Simulation summary

When CdZnS2 [P3m1] is calculated with PBE, the average volume per atom is 23.1 A^3/atom.

We ran r²SCAN on ordered Hf0.5Ti0.5O2 [I4_1/amd, tetragonal] and found that its calculated band-gap energy is 1.77 eV. When Hf0.5Ti0.5O2 (orthorhombic, Pbcn) is measured, the optical gap is 3.42 eV (nanostructure, nanocrystalline sputtered film, allowed indirect transition, optical transmission).

When the (11-20) face of ferroelectric LiNbO3 (t_film = 7.7 Å) is calculated with SevenNet-l3i5 (machine-learned potential), the E_surf is 0.94 J m-2.

When WGeSi [Cmmm, orthorhombic] is calculated with PBE, the formation energy per atom is -0.10 eV/atom.

When Ti substituting for Al (next to 4 P) in Al2PAs [P-4m2] (1 in 16) is calculated with PET-OMat-S (machine-learned potential), the substitutional energy is 0.80 eV.

We ran rev-vdW-DF2 on CrSiTe3 [R-3, rhombohedral] (remark: doubtful: the result may have an error that comes from the set-up or the analysis) and found that its harmonic mean of the directional hole effective masses is 0.363 m_e.

We ran LDA on the (11-20) face of ordered Ga0.4Al0.6As [Cm, monoclinic] (t_film = 4.0 Å) (remark: doubtful: it includes the strain energy of another functional's geometry) and found that its E_surf is 0.75 J m-2.

We ran PBE on substitutional phosphorus on the carbon site (P_C) (next to 1 Si and 3 Ti) in TiSiC2 [P6_3mc, hexagonal] (1/16 substitution) and found that its calculated largest Eg near the Fermi energy is 0.668 eV and its calculated HOMO-LUMO energy gap ΔEHL is 0.000 eV.

We ran PBE+D3(BJ) on a 2D sheet of Ga3P3H2 [R3m, rhombohedral] (1 monolayer) and found that its height difference Δz between the highest and lowest atoms is 10.12 Å and its unit-cell edge length a is 3.855 Å.

When the (100) surface of CaTa2O6 [P42/mnm] (9.8 Å film) is calculated with PBE, the electron affinity χ is 4.56 eV.

When Sn4SiGe3O16 [Pmm2, orthorhombic] is calculated with HSE06@PBE, the calculated band-gap energy is 2.77 eV.

When substitutional boron on the silicon site (B_Si) in α-quartz SiO2 [P3_221, trigonal] (16.7% B-doped) is calculated with PBEsol, the calculated largest Eg near the Fermi energy is 5.471 eV and the calculated HOMO-LUMO energy gap ΔEHL is 0.044 eV. Experimentally, undoped SiO2 (quartz, P3121) has a band gap of 9.0 eV (approximate).

When the (001) face of Ti3CN2 [I4/mmm, tetragonal] (t_film = 12.7 Å) is calculated with PBEsol, the E_surf is 1.34 J m-2.

When PtNiGeSi [Pmc2_1, orthorhombic] is calculated with PET-OMat-S (machine-learned potential) (remark: without LO-TO splitting), the maximum zone-center phonon frequency (no LO-TO splitting) is 370 1/cm.

When the (100) face of PbFCl-type BaFCl (t_film = 11.1 Å) is calculated with PBE, the E_surf is 0.40 J m-2.

When the (100) face of PdNiGe2 [Pmn2_1, orthorhombic] (t_film = 3.5 Å) is calculated with PBEsol, the E_surf is 1.29 J m-2.

When CsRbSb2O6 [Fm-3m] is calculated with r²SCAN, the unit-cell edge length a is 8.163 Å.

We ran AM05 on substitutional silver on the zinc site (Ag_Zn) (site 5 of 5) in Mg2Zn5O7 [R3m, rhombohedral] (1/15 substitution) (remark: doubtful: the moment doesn't fit the electron count, so bands are partly filled on this k-mesh) and found that its net spin magnetic moment per cell is 0.729 μB and its largest local magnetic moment (spin contribution) is 0.188 μB.

When Hf3Ti3N4O6 [Amm2, orthorhombic] is calculated with MACE-MPA-0+D3(BJ) (machine-learned potential), the formation energy per atom is -2.69 eV/atom.

We ran PBEsol on KAuO2 [P2_1/c, monoclinic] and found that its average volume per atom is 16.0 A^3/atom. When KAuO2 (Pmmm) is measured, the volume is 15.75 Å³/atom (diffraction).

We ran r²SCAN+rVV10 on W2TeSSe2 [Pm, monoclinic] and found that its formation energy per atom is -0.54 eV/atom.

When SnPt2Se6 [C2/m, monoclinic] is calculated with rev-vdW-DF2 (remark: doubtful: it includes the strain energy of another functional's geometry), the formation energy per atom is -0.35 eV/atom.

When the (11-20) face of PdTeSe [P3m1, trigonal] (t_film = 7.8 Å) is calculated with PBE (remark: doubtful: it includes the strain energy of another functional's geometry), the E_surf is 0.63 J m-2.

We ran HSE06@PBE on a 2D sheet of ordered MoS0.25Se1.75 [Cm, monoclinic] (2 layers thick) and found that its calculated band-gap energy is 1.63 eV.